compound  space group  case  theory  result  measured
Zn3In2S6  P3m1  -  HSE06  calculated least direct gap 0.80 eV  band gap 2.8 eV (optical absorption)
tetragonal MgVH4  P4/mmm  -  r2SCAN  energy of formation -0.22 eV per atom  -
monoclinic Cs4Au3F13  C2  -  PBEsol  density 5.45 g/cm³  -
rhombohedral Y2ZrO4S  R-3m  -  r2SCAN  shear modulus 79 GPa; Young's modulus 203 GPa  -
KFeO2  R-3m  -  a learned potential, on a structure that the potential relaxed and DFT didn't  volume by a learned potential, on a structure that it relaxed and DFT didn't 12.25 Å³ per atom; formation energy by a learned potential, on a structure that it relaxed and DFT didn't -1.713 eV per atom; energy above rivals by a learned potential, on a structure that it relaxed and DFT didn't 103 meV per atom  KFeO2 (Pbca): volume 15.55 Å³/atom (diffraction), formation enthalpy -691 kJ/mol, or -1.79 eV/atom (298 K, thermochemical tables)
ZnS2O7  P1  -  HSE06  volume 14.3 Å³ per atom  -
monoclinic NbVO3(OH)  Cc  -  r²SCAN+U  volume 10.3 Å³ per atom  -
orthorhombic BaPd3Zn5  Cmcm  -  r²SCAN+rVV10  volume 18.6 Å³ per atom  -
MnBr2  I-42d  -  r²SCAN+U+rVV10 fit to orders, mean field  mean-field Néel temperature by the fit to orders 159 K  -
orthorhombic ZnFeF4  Cmmm  start: HSE06  spin-polarised G0W0@HSE06  margin from the conduction edge up to the lowest empty d level by G0W0 from HSE06 2.32 eV  -
monoclinic KB5O7(OH)2  P21/c  -  HSE06  calculated band gap 8.01 eV  -
LiO2  P21212  no spin  r²SCAN+rVV10  bulk modulus 67 GPa  -
orthorhombic Th3NbSn4Ge  Cmcm  -  r2SCAN  calculated band gap 0.00 eV  -
orthorhombic TlInCl2  Pnma  gap: HSE06, wavelength: 450, thickness: 500  r²SCAN+rVV10 with independent particles and HSE06's gap  spread of the onset of absorption between polarisations 0.65 eV; absorption coefficient at 450 nm 4.04 per μm; limiting solar efficiency of a film 500 nm thick 11.3 %; electronic permittivity by independent particles 5.51  -
Mn2FeCl7  P1  -  r²SCAN+rVV10  volume 21.5 Å³ per atom  -
cubic Pb6SiO8  F-43m  -  r2SCAN  density 7.70 g/cm³; energy above competing phases 20 meV/atom; cohesive energy 4.56 eV/atom  -
Rb2BiTaO6  R-3m  -  r2SCAN  energy of formation -2.00 eV per atom  -
hexagonal SrAuP  P63/mmc  -  r2SCAN  energy of formation -1.05 eV per atom  -
monoclinic Ba5Lu2Hf5O18  Pm  -  HSE06  volume 14.3 Å³ per atom  -
Cs3Fe2Cl9  C2/m  -  r²SCAN+U+rVV10  calculated band gap 2.20 eV  -
RbVMoCl6  P3m1  -  PBE  net moment 0.00 μB per atom  -
Au3SeBr  R3m  -  HSE06  calculated band gap 3.02 eV  -
ZrV2Ga4  I4/mmm  -  r2SCAN  volume 15.2 Å³ per atom  -
monoclinic Nb6C3Te5  Cm  -  PBE  density 6.63 g/cm³; cohesive energy 6.03 eV/atom; states at Fermi level 0.57 per eV per atom  -